DFT results

tetragonal BaO6SrZr2 [No. 123] by MACE-MPA-0 (machine-learned potential) → volume per atom 15.1 Å³ per atom
orthorhombic perovskite LaO3Sc, +2.4% (001) biaxial strain by DFT (PBE) → calculated minimum direct band gap 3.975 eV; vs measured: unstrained LaO3Sc (Pnma): band gap 6.0 eV (onset of optical conductivity)
trigonal Nb2O6Sn [No. 164] by r2SCAN meta-GGA → lattice constant a 3.623 Å, c 9.058 Å, mass density 6.460 g/cm³, average nearest-neighbor distance ⟨dNN⟩ 2.062 Å, distance from tin to the closest atom in its first coordination shell 2.412 Å, distance from Sn to its farthest first-shell neighbor 2.412 Å
cubic AgAlCl6K2 [No. 225], -0.8% (001) biaxial strain by GLLB-SC → effective mass of electrons 0.35 m_e